Calculated properties

* B1 rubidium fluoride: HSE06 calculated bandgap energy 7.8 eV [measured: band gap 10.5 eV (rocksalt, 80 K, direct, Γ15(3/2)-Γ1 interband threshold, optical absorption)]
* SiPN3 in Cc, #9, compare: mixture: LDA V0 (LDA) 11.08 A^3/atom, E_f (LDA) -0.995 eV/atom
* sodium manganese oxide (Na3Mn2O5) in P-1, #2: r²SCAN+U D_calc 4.15 g cm⁻³
* nickel phosphide (Ni6P) in Pmmn, #59: PBE formation enthalpy -0.1 eV/atom
* cobalt hafnium silicide (Co2HfSi) in Pnma, #62: r²SCAN+rVV10 formation enthalpy -0.5 eV/atom
* CaO2H2 in Pnma, #62: PBE magnetic moment 0.0 μ_B/atom
* InF3 (indium trifluoride) in R-3c, #167: PBE0 V/N 16 A^3/atom [measured: volume 15.19 Å³/atom (diffraction)]
* Pb2MgF6 in P-3: r2SCAN V/N 13 A^3/atom